AM05 gives tetragonal Cu1 Hg1 Ta1 [P4/nmm] an average DOS within approximately ±0.2 eV of the Fermi level of 0.584 states/eV per atom.

MS0 gives trigonal Ba1 Pt1 S6 Te1 [P3̄1m] an average DOS within approximately ±0.4 eV of the Fermi level of 0.623 states/eV per atom and a relative energy vs. P312 ordering of 110.3 meV per atom.

r2SCAN+D3(BJ) gives triclinic C₂₀H₁₆Br₂ [P1̄] (at p = 3 GPa) an electron effective mass m* of 1.20 m₀.

r2SCAN+D3(BJ) predicts that rhombohedral P1 Se2 Sn2 [R3̄m] has a lattice parameter a of 3.868 angstrom, a lattice parameter c of 28.11 angstrom, a calculated density of 5.833 g/cm^3, an average nearest-neighbor distance ⟨d_NN⟩ of 2.722 angstrom, a min. Sn–1NN distance of 2.714 angstrom and a maximum first-shell bond length around tin of 2.757 angstrom.

r²SCAN predicts that Nb5B6 [Cmmm] (+0.5% uniaxial strain along [010]) has an average volume per atom of 11 A^3/atom.

BEEF-vdW gives tetragonal Cd4 S5 Zn1 [I4̄m2] an orientationally averaged effective hole mass (harmonic average) of 0.330 m₀, a Hill-averaged shear modulus G_H of 18.20 GPa, a Young's modulus (Voigt–Reuss–Hill average) of 49.02 GPa, a C11 of 83.43 GPa and a C12 of 29.04 GPa.

optB86b-vdW predicts that monoclinic Ag1 Cu2 Ru1 [P2/m] has an average DOS within approximately ±0.2 eV of the Fermi level of 0.458 states/eV per atom and a mean magnitude of the group velocity on the Fermi surface of 4.777 10⁵ m/s.

r2SCAN-L predicts that tetragonal Al5 Co1 Nb1 Ti3 [P4mm] (-3% [001] uniaxial strain, lateral dimensions fixed) has an average DOS within approximately ±0.2 eV of the Fermi level of 0.748 states/eV per atom.

LDA gives monoclinic Nb2 Re1 Se8 Sn1 [Cm] (+2.25% [010] uniaxial strain, lateral dimensions fixed) a theoretical band gap E_g of 0.0 eV.

TM gives trigonal Ba1 Lu1 O8 P2 [P3̄m1] (at p = 8 GPa) an average DOS within approximately ±0.4 eV of the Fermi level of 0.735 states/eV per atom.

TASK gives monoclinic C₈H₄As₂ [P2₁/c] (remark: doubtful) an electron effective mass m* of 1.90 m₀.

r²SCAN gives C13H11Br2N2Sb [Cm] (at 8 GPa) (remark: without LO-TO splitting) a highest phonon wavenumber at q = 0 (without LO–TO splitting) of 3248 cm^-1.

HSE gives rhombohedral Pb7 S1 Se4 Te2 [R3̄m] ([112̄0] axis strained uniaxially by +1.6%) a theoretical direct band gap of 0.922 eV.

GGA-PBEsol gives tetragonal Cu4 Lu1 [I4/m] (remark: without LO-TO splitting) a highest phonon wavenumber at q = 0 (without LO–TO splitting) of 223 cm^-1.

WC gives cubic antiperovskite Ca₃GeO (biaxial ε_∥ = +2%, (001) plane) an average volume per atom of 21 A^3/atom. Measurements on unstrained Ca3GeO (Pm-3m) find a volume of 21.14 Å³/atom (diffraction).

GGA-PBEsol gives monoclinic Co1 Cu10 Fe1 Pd4 [C2/m] a formation energy from the elements of 0.1 eV atom⁻¹.

GGA-PBEsol gives tetragonal Cr2 Pt1 Rh5 [I4/mmm] (remark: doubtful) an orbital moment of the most magnetic element of 0.018 Bohr magnetons.

PBEsol+D3(BJ) predicts that tetragonal CHN [I4mm] (at p = 4 GPa) has a theoretical direct band gap of 6.088 eV.

GGA-PBEsol predicts that Al5PSb4 [R3m] (+1.5% biaxial strain in the (0001) plane) (remark: doubtful: the gap is so narrow that the bands may be inverted) has an orientationally averaged effective hole mass (harmonic average) of 0.183 m₀.

r2SCAN+rVV10 predicts that trigonal C4 Ge2 Si3 Sn3 [P3m1] has an average volume per atom of 17 A^3/atom.

vdW-DF2 gives monoclinic Ag2 As2 Au1 K3 [P2/c] (remark: doubtful: it includes the strain energy of another functional's geometry) a formation energy from the elements of -0.5 eV atom⁻¹.

r²SCAN predicts that tetragonal Fe1 In1 O4 [I4₁md] has a formation energy from the elements of -1.3 eV atom⁻¹.

GGA-PBEsol gives monoclinic Cu1 S1 Te1 Y1 [P2₁/c] a formation energy from the elements of -1.2 eV atom⁻¹.

HSE predicts that monoclinic Cl4 Cs2 O2 U1 [C2/m] (+4.5% equibiaxial strain in (010), other strain components zero) has a theoretical direct band gap of 4.263 eV.